| Compound | Space group | Case | Functional | Remark | Result | lab value |
|---|---|---|---|---|---|---|
| NiAl | R-3m | - | PBE | - | density of states within about 0.2 eV of the Fermi level 0.393 states/eV per atom; mean Fermi velocity 6.386 10⁵ m/s | - |
| FeIrPdNi | Pmmm | - | PBEsol | - | density of states within about 0.2 eV of the Fermi level 0.992 states/eV per atom; mean Fermi velocity 3.106 10⁵ m/s; spin polarisation near the Fermi level -4.14 %; largest spin moment on one atom 3.035 μB | - |
| TiVSi4 | F222 | - | PBEsol | - | density of states within about 0.2 eV of the Fermi level 0.327 states/eV per atom | - |
| LaTiO3 | P3m1 | - | PBE | - | density of states within about 0.2 eV of the Fermi level 0.465 states/eV per atom; spin polarisation near the Fermi level 98.89 %; largest spin moment on one atom 0.917 μB | LaTiO3 (orthorhombic, Pnma): ordered moment 0.46 μB (for Ti) |
| BaTaNb2O6 | Cm | - | MS2 | - | density of states within about 0.2 eV of the Fermi level 0.292 states/eV per atom | - |
| ordered Ta0.5Nb0.5N | P-6m2 | biaxially strained by +1% in the (0001) plane | LAK | - | density of states within about 0.2 eV of the Fermi level 0.166 states/eV per atom; mean Fermi velocity 4.353 10⁵ m/s | - |
| TiVO4 | I-4m2 | - | PBEsol | - | density of states within about 0.2 eV of the Fermi level 0.515 states/eV per atom; spin polarisation near the Fermi level 88.85 %; largest spin moment on one atom 0.720 μB | - |
| CoPd | R-3m | - | rSCAN | - | density of states within about 0.2 eV of the Fermi level 1.100 states/eV per atom; mean Fermi velocity 3.634 10⁵ m/s; spin polarisation near the Fermi level -76.05 %; largest spin moment on one atom 2.106 μB | CoPd (alloy, Fm-3m): ordered moment 2 μB (for Co, neutron diffuse scattering) |
| PbSiGe2 | P-4m2 | uniaxially strained by -0.5% along [110] | PBEsol | doubtful | density of states within about 0.2 eV of the Fermi level 0.101 states/eV per atom | - |
| FeCoNi2B2 | Fmm2 | - | PBEsol | - | density of states within about 0.2 eV of the Fermi level 0.931 states/eV per atom; spin polarisation near the Fermi level -37.65 %; largest spin moment on one atom 1.955 μB | - |
| HfAu2 | I4/mmm | - | PBEsol | - | density of states within about 0.2 eV of the Fermi level 0.479 states/eV per atom; mean Fermi velocity 3.036 10⁵ m/s | - |
| HfTiV2N4 | P2/m | - | SCAN | - | density of states within about 0.2 eV of the Fermi level 0.498 states/eV per atom | - |
| Mn2PtNi5 | P4/mmm | - | r2SCAN | - | density of states within about 0.2 eV of the Fermi level 0.471 states/eV per atom; spin polarisation near the Fermi level -19.46 %; largest spin moment on one atom 3.646 μB | - |
| L10 FeNi | - | - | r2SCAN | - | density of states within about 0.2 eV of the Fermi level 0.600 states/eV per atom; mean Fermi velocity 5.250 10⁵ m/s; spin polarisation near the Fermi level -54.94 %; largest spin moment on one atom 2.946 μB | Fe0.5Ni0.5 (alloy, Fm-3m): ordered moment 2.6 μB (for Fe, neutron diffraction and magnetometry) |
| GaAlB2P4 | Pmm2 | - | r2SCAN | doubtful | density of states within about 0.2 eV of the Fermi level 0.301 states/eV per atom | - |
| TaSi3C4 | P3m1 | - | RPBE | - | density of states within about 0.2 eV of the Fermi level 0.339 states/eV per atom | - |
| NaVOSe | Pmm2 | - | PBEsol | - | density of states within about 0.2 eV of the Fermi level 0.368 states/eV per atom; mean Fermi velocity 2.640 10⁵ m/s; spin polarisation near the Fermi level 99.89 %; largest spin moment on one atom 1.822 μB | - |
| NiAs-type MoN | P63/mmc | +2% uniaxial strain along [11-20] | PBEsol | - | density of states within about 0.2 eV of the Fermi level 0.468 states/eV per atom; mean Fermi velocity 6.876 10⁵ m/s; energy relative to the unstrained cell 5.634 meV/atom; uniaxial stress, positive in tension 9.612 GPa | - |
| CoAgAl2 | P4/mmm | biaxially strained by -1% in the (001) plane | PBE | - | density of states within about 0.2 eV of the Fermi level 0.350 states/eV per atom; spin polarisation near the Fermi level 13.12 %; largest spin moment on one atom 0.490 μB | - |
| Ge2SiC | P-4m2 | biaxially strained by -1% in the (001) plane | PBEsol | - | density of states within about 0.2 eV of the Fermi level 0.080 states/eV per atom; energy relative to the unstrained cell 2.486 meV/atom; mean in-plane stress, positive in tension -2.191 GPa | - |
| Y2PCl3 | P4/mmm | biaxially strained by -1.5% in the (100) plane | PBE | - | density of states within about 0.2 eV of the Fermi level 0.217 states/eV per atom; energy relative to the unstrained cell 6.207 meV/atom; mean in-plane stress, positive in tension -2.537 GPa | - |
| B2 RuAl | Pm-3m | at a pressure of 2.5 GPa | PBE | - | density of states within about 0.2 eV of the Fermi level 0.792 states/eV per atom; mean Fermi velocity 5.562 10⁵ m/s; Drude plasma energy (mean over directions) 7.761 eV; resistivity times mean free path, ρλ (mean over directions) 5.582 10⁻¹⁶ Ω m² | - |
| L12-ordered Au3Ag | - | - | revPBE | doubtful | density of states within about 0.2 eV of the Fermi level 0.261 states/eV per atom; mean Fermi velocity 10.18 10⁵ m/s | - |
| ZrPtGe2Si2 | C2 | - | PBEsol | - | density of states within about 0.2 eV of the Fermi level 0.510 states/eV per atom | - |